DFT results

Calculations on Li$_2$PbPBi (P4mm, tetragonal) with PET-MAD-S 1.6 (machine-learned potential) yield a softest optical mode frequency at q = 0 (negative if unstable) of 34.63 cm⁻¹. With MACE-MPA-0 (machine-learned potential), we obtain for LiGaO2 (P41212) an average volume per atom of 11.7 Å³/atom. Measurements on LiGaO2 (Pna21) find a volume of 10.75 Å³/atom (diffraction). Calculations on Cd5S4Se (Cm) (+3% biaxial strain in the (010) plane) with PBEsol yield an average volume per atom of 26.2 Å³/atom. Calculations on HfTi2Ni3Sn3 (Imm2) with PBE yield a distance from Ni to its farthest first-shell neighbor of 2.659 angstrom.